Crystal & Symmetry & System & expt. & Method & Remark & Result \\
\hline
WMoRuNi & Pmm2, No. 25 & - & - & r²SCAN & - & lattice constant a 2.754 Å; lattice constant b 4.322 Å; lattice constant c 4.684 Å; density 13.09 g/cm³; mean distance to the nearest neighbour 2.649 Å; shortest distance from W to its first shell of neighbours 2.674 Å \\
Fe$_{3}$CoPtNi$_{7}$ & Pmmm, No. 47 & - & - & HSE & - & calculated band gap 0.00 eV \\
PbInAlF$_{6}$ & P312, No. 149 & - & - & DD-r2SCANH & - & calculated band gap 5.52 eV \\
zinc metasilicate & R32, No. 155 & - & - & HSE06@PBE & - & calculated smallest direct gap 5.718 eV \\
magnesium metaniobate & P$\bar{3}$1m, No. 162 & - & MgNb2O6 (Pbcn): volume = 11.31 Å³/atom (diffraction) & HSE & - & volume 11.6 Å³/atom \\
Zr$_{2}$CoNi$_{3}$Ge$_{3}$ & Amm2, No. 38 & biaxial ε$_{∥}$ = +1%, (001) plane & - & PET-OMat-S (machine-learned potential) & - & energy relative to the unstrained cell 2.572 meV/atom; mean in-plane stress, positive in tension 2.792 GPa \\
K$_{5}$H$_{4}$Cl & R$\bar{3}$m, No. 166 & - & - & r²SCAN & - & energy of formation -0.67 eV/atom \\
YPdTl & P$\bar{6}$2m, No. 189 & - & volume = 21.67 Å³/atom (diffraction) & GGA-PBEsol & - & volume 21.6 Å³/atom \\
PtGa & R$\bar{3}$m, No. 166 & - & PtGa (P213): formation enthalpy = -115 kJ/mol, or -0.594 eV per atom (give or take 0.024, by direct synthesis calorimetry) & HSE & doubtful: it includes the strain energy of another functional's geometry & energy of formation -0.64 eV/atom \\
Sc$_{4}$PtAu$_{2}$Ga & R$\bar{3}$m, No. 166 & - & - & r²SCAN & - & elastic constant C33 193.4 GPa; elastic constant C44 37.88 GPa; Poisson's ratio (Hill average) 0.340; longitudinal speed of sound in a polycrystal 4.269 km/s; transverse speed of sound in a polycrystal 2.103 km/s; elastic Debye temperature 264.2 K \\
IrGe$_{4}$ & P3$_{1}$21, No. 152 & - & - & DFT-LDA & doubtful: the average over energy may be far from the value at the Fermi level itself, and can even change the other way & density of states within about 0.4 eV of the Fermi level 0.237 states/eV per atom \\
Cu$_{4}$SiGeTe$_{6}$ & Cm, No. 8 & biaxial ε$_{∥}$ = -0.8%, (100) plane & - & r²SCAN & - & lattice constant a 7.313 Å; lattice constant b 12.48 Å; lattice constant c 7.229 Å; density 5.931 g/cm³; mean distance to the nearest neighbour 2.540 Å; shortest distance from Ge to its first shell of neighbours 2.594 Å \\
In$_{2}$Ga$_{2}$SeTe$_{3}$ & R3m, No. 160 & - & - & SevenNet-l3i5 (machine-learned potential) & - & lowest optical phonon at the zone centre (negative if imaginary) 40.40 cm⁻¹ \\
Al$_{2}$TaNbO$_{8}$ & Cm, No. 8 & (100) biaxial strain, ε$_{∥}$ = -3%, ε$_{⊥}$ = 0 & - & GGA-PBEsol & - & hole mass (harmonic mean over directions) 2.701 m_e; energy relative to the unstrained cell 33.82 meV/atom; mean in-plane stress, positive in tension -15.89 GPa \\
V$_{6}$SnPb & Pm$\bar{3}$, No. 200 & - & - & SevenNet-0 (machine-learned potential) & - & volume 15.5 Å³/atom \\
Sr$_{2}$CdGeN & P2$_{1}$/m, No. 11 & - & - & r²SCAN & - & density of states within about 0.2 eV of the Fermi level 0.451 states/eV per atom \\
La3Ni2O6 & I4/mmm & -1.2% biaxial strain in the (001) plane & unstrained La3Ni2O6 (I4/mmm): volume = 13.83 Å³/atom (298 K, diffraction) & SevenNet-0 (machine-learned potential) & - & volume 13.9 Å³/atom \\
CaAs & F-43m & - & CaAs (P-62m): volume = 26.39 Å³/atom (diffraction) & PET-MAD-S 1.6 (machine-learned potential) & - & volume 37.3 Å³/atom \\
MgTaPt$_{6}$ & P4/mmm, No. 123 & - & - & HSE & - & density of states within about 0.2 eV of the Fermi level 0.359 states/eV per atom; shear modulus (Hill average) 101.7 GPa; Young's modulus (Hill average) 267.0 GPa; elastic constant C11 329.3 GPa; elastic constant C12 181.6 GPa; elastic constant C13 201.1 GPa \\
C$_{14}$H$_{22}$CuN$_{4}$ & P$\bar{1}$, No. 2 & P = 0.5 GPa & - & PBEsol+SOC & - & net moment 0.02 μB/atom \\
FePd$_{4}$Au & Pmmm, No. 47 & moments alternating up-down-up-down & - & HISS & - & net moment 0.02 μB/atom \\
C$_{6}$H$_{10}$Se$_{6}$ & C2, No. 5 & P = 6 GPa & - & HSE06+D3(BJ) & - & calculated smallest direct gap 1.670 eV \\
SrInAgSSe2 & Cmcm & - & - & SevenNet-0 (machine-learned potential) & without LO-TO splitting & top optical phonon 218 cm-1 \\
TiAu2Zn & P4/mmm & - & - & GGA-PBEsol & without LO-TO splitting & top optical phonon 229 cm-1 \\